{"compound": "InN (indium nitride)", "system": "(101̄0) slab, thickness t = 6.2 Å", "method": "DFT-PBEsol", "calculated lowest direct band-gap energy E_dir [eV]": 0.750, "observed": "bulk InN (P63mc): band gap = 0.7 eV (photoluminescence)"}